First-principles data

## CaSi2Zn2 (Imm2, #44), neutral silicon vacancy defect (4-fold site), 25-atom cell
LDA results
DOS within ~0.4 eV of E_F: 0.274 states/eV per atom

## 2H epsilon-gallium(II) selenide, 2D sheet, 2 layers
HSE06@PBE results
ionization potential (IP): 5.83 eV
measured: GaSe (P-6m2): ionisation energy 5.4 eV (ultraviolet photoemission in ultrahigh vacuum)

## rock salt scandium antimonide(001) slab, 17.6 Å film
PBE results
mean NN distance: 2.909 Å
distance between the top and bottom atomic planes of the slab: 14.99 Å
minimum interatomic distance: 2.844 Å

## 2H-gallium(II) sulfide, 2D sheet, 3 layers
LDA results
CBM depth below vacuum: 4.23 eV

## 2H-SnS2 (P-3m1), sheet, 5 layers
HSE06@PBE results
computed band-gap energy: 2.16 eV
measured: SnS2 (P-3m1): band gap 2.27 eV (monolayer)

## Pb2SSe (R-3m, #166)
PBE results
computed direct band gap: 0.291 eV
measured: PbS0.5Se0.5 (alloy, Fm-3m): band gap 0.33 eV (300 K)

## C6Si3TaTi2 (P3m1, #156), scandium atom occupying a titanium lattice site (site 2 of 2), 1 in 6
PBE results
remark: doubtful: the average over energy may be far from the value at the Fermi level itself, and can even change the other way
DOS within ~0.4 eV of E_F: 0.175 states/eV per atom

## zinc blende indium(III) phosphide(110) slab, 12.5 Å film
PW91 results
computed direct band gap: 1.095 eV
measured: bulk InP (zinc blende, F-43m): band gap 1.34 eV (300 K)